compound, symmetry, system, experimental value, theory, result
disodium tungstate, "Cmcm, orthorhombic", -, -, DFT (r2SCAN), calculated least direct gap 5.32 eV
AuAlS₂, "P6₃/mmc, hexagonal", -, -, B3LYP, calculated least direct gap 3.28 eV; calculated band gap with spin-orbit coupling 3.01 eV; density 5.87 g/cm³; energy above competing phases 39 meV/atom
zinc(II) sulfide, "Pnnm, orthorhombic", -, "ZnS (cubic, F-43m): band gap = 3.68 eV (298 K)", r2SCAN+rVV10, calculated least direct gap 2.82 eV
K2Sr14Ge3Te9, P1, -, -, hybrid DFT (HSE06), calculated least direct gap 1.67 eV; calculated band gap with spin-orbit coupling 1.60 eV
K₂NbO₃F, "I4mm, tetragonal", -, -, hybrid DFT (HSE06), calculated least direct gap 4.00 eV; calculated band gap with spin-orbit coupling 3.08 eV; density 3.67 g/cm³; energy above competing phases 2 meV/atom
BeAlRhO₄, "Pnma, orthorhombic", -, -, hybrid DFT (HSE06), calculated least direct gap 3.74 eV; density 5.45 g/cm³; energy above competing phases -7 meV/atom
vanadia, "P4/nmm, tetragonal", -, "V2O5 (Pmmn): smallest direct gap = 2.3 eV (powder, diffuse reflectance)", hybrid DFT (HSE06), calculated least direct gap 2.58 eV; energy above competing phases 33 meV/atom
K₂(NO₂)(NO₃), "C2, monoclinic", NSP calculation, -, DFT (r2SCAN), calculated least direct gap 3.24 eV
Ca4Al2Sb2Te3, R-3m, -, -, hybrid DFT (HSE06), calculated least direct gap 1.54 eV; calculated band gap with spin-orbit coupling 0.90 eV
CaSn(SO4)3, R3c, -, -, r2SCANh, calculated least direct gap 4.57 eV; calculated band gap with spin-orbit coupling 4.58 eV; density 2.88 g/cm³; energy above competing phases -8 meV/atom
Ga₂Al₄O₉, "C2/c, monoclinic", -, -, hybrid DFT (HSE06), calculated least direct gap 6.57 eV; calculated band gap with spin-orbit coupling 6.39 eV; density 4.90 g/cm³; energy above competing phases 20 meV/atom
akimotoite (MgSiO3), R-3, -, "MgSiO3 (enstatite, Pbca): band gap = 8.8 eV (300 K, normal-incidence specular reflectance)", hybrid DFT (HSE06), calculated least direct gap 8.25 eV
PbMg₂₃N₁₆, "P1, triclinic", -, -, r2SCANh, calculated least direct gap 2.05 eV; density 3.29 g/cm³
LiMgZnInO4, I-4m2, -, -, hybrid DFT (HSE06), calculated least direct gap 4.40 eV
Be₄Te₃Se, "I4̄2m, tetragonal", -, -, hybrid DFT (HSE06), calculated least direct gap 2.74 eV; calculated band gap with spin-orbit coupling 2.45 eV
LaInSbN, "P3m1, trigonal", -, -, hybrid DFT (HSE06), calculated least direct gap 1.29 eV; density 6.41 g/cm³
pyrochlore Mn₂In₂O₇, -, -, -, hybrid DFT (HSE06), calculated least direct gap 3.13 eV
Ca3Ga3Ge2SbO14, P321, -, -, DFT-PBEsol, calculated least direct gap 3.28 eV
LiSr2IrO6, Cmc21, -, -, hybrid DFT (HSE06), calculated least direct gap 0.51 eV
Y₂MgTe₄, "R3̄m, rhombohedral", -, -, hybrid DFT (HSE06), calculated least direct gap 2.56 eV; calculated band gap with spin-orbit coupling 1.57 eV
C6H5O3N, P21, -, -, hybrid DFT (HSE06), calculated least direct gap 3.83 eV
CsRbSc2O4, P4/nmm, -, -, hybrid DFT (HSE06), calculated least direct gap 5.30 eV
Sc2HfO5, C2/c, -, -, hybrid DFT (HSE06), calculated least direct gap 5.95 eV; calculated band gap with spin-orbit coupling 5.83 eV
Cd₃₀SnSe₂₁S₁₁, "Cm, monoclinic", -, -, hybrid DFT (HSE06), calculated least direct gap 1.44 eV